{"compound": "breyite (CaSiO₃)", "space_group": "No. 2", "system": "substitutional lanthanum impurity at the calcium site (La_Ca), 2i site at (0.41, 0.77, 0.35), under the growth conditions most favorable for the defect", "method": "r2SCAN with HSE06 band edges", "remark": "further charges may be stable", "defect formation energy ΔH_D,q (q = +1, E_F = E_V) [eV]": -3.98, "defect formation energy ΔH_D,q (q = -1, E_F = E_V) [eV]": 7.87}
{"compound": "delafossite CuAlO₂", "space_group": "No. 166", "method": "r2SCAN", "atomic volume [Å³ per atom]": 9.9, "experimental value": "volume 10.04 Å³/atom (diffraction)"}
{"compound": "SrAl₂S₄", "space_group": "No. 70", "system": "aluminum-on-sulfur antisite defect (Al_S), Wyckoff position 32h (0.0, 0.25, 0.67)", "method": "HSE06", "remark": "further charges may be stable", "transition level ε(−/2−) measured from the VBM [eV]": 3.81, "transition level ε(−/2−) measured down from the CBM [eV]": 1.01, "transition level ε(2−/3−) measured from the VBM [eV]": 4.70, "transition level ε(2−/3−) measured down from the CBM [eV]": 0.11}
{"compound": "C₂H₃CuN₄S", "space_group": "No. 14", "system": "(100) slab, terminated by H (out of CH), with C (out of CH) and 2 H beneath, from the bulk band edges", "method": "HSE06", "IP [eV]": 4.22}
{"compound": "NbMn₂P₁₂", "space_group": "No. 15", "system": "(101̄) slab, P-terminated, with 3 P beneath", "method": "r2SCAN", "outward displacement of the outermost P atoms relative to the slab centre [Å]": 0.13}
{"compound": "KHC₂O₄", "space_group": "No. 14", "system": "(010) slab, KO-terminated, with O beneath", "method": "r2SCAN+rVV10", "average surface stress (f_xx + f_yy)/2 (positive in tension) [N/m]": 0.2}
{"compound": "Ti₅Si₂C₃ MAX phase", "system": "(011̄2) slab, Si-terminated, with Ti, Ti, C and TiC beneath", "method": "r2SCAN", "surface energy σ [J m-2]": 2.01}
{"compound": "monoclinic HfO2", "space_group": "P21/c", "system": "Y on Hf's site next to interstitial F", "method": "HSE06", "remark": "Y_Hf–F_i(+1) can rearrange into a lower defect; Y_Hf–F_i(+1) is lower with its parts further apart; the host may rearrange around Y_Hf–F_i(+1); a lower state of Y_Hf–F_i(+1) may be missing; Y_Hf–F_i(0) can rearrange into a lower defect; the host may rearrange around Y_Hf–F_i(0); Y_Hf–F_i can rearrange into a lower defect", "transition level ε(+/0) measured from the VBM [eV]": 0.51, "transition level ε(+/0) measured down from the CBM [eV]": 5.17}